We ran DFT-r2SCAN on SrNiAlSi2 (P4/nmm) and found that its computed band gap is 0.00 eV.

We ran DFT-HSE06 on TaTiCuO₅ (P2₁) and found that its computed band gap is 2.53 eV.

When W₃Zn₂O₈ (R3m) is calculated with r²SCANh, the computed band gap is 2.19 eV.

We ran DD-RSH-CAM on Ca₂SiO₄ (C2S) (Fd-3m) and found that its computed band gap is 5.99 eV.

We ran DFT-r2SCAN on Ge₃N₄ (germanium(IV) nitride) (I-43d) and found that its computed band gap is 2.40 eV.

We ran r²SCANh on BeMgSe₂ (Pna2₁) and found that its computed band gap is 4.40 eV.

Measurements on SnGeS3 (P21/c) find a band gap of 2.23 eV. When SnGeS₃ (P2₁/c) is calculated with rev-vdW-DF2, the computed band gap is 1.27 eV.

We ran DFT-HSE06 on Zr₂BaO₅ (Cmmm) and found that its computed band gap is 4.33 eV.

When WGe₂ (tungsten digermanide) (Pnma) is calculated with DFT-HSE06, the computed band gap is 0.00 eV.

We ran DFT-r2SCAN on Sn₄CrTi₂ (Pbcm) and found that its computed band gap is 0.00 eV.

When La₃As₄ (Fdd2) is calculated with r²SCAN+rVV10, the computed band gap is 0.00 eV.

When Hg₂PbSe₂ (C2/m) is calculated with r²SCAN+rVV10, the computed band gap is 0.00 eV.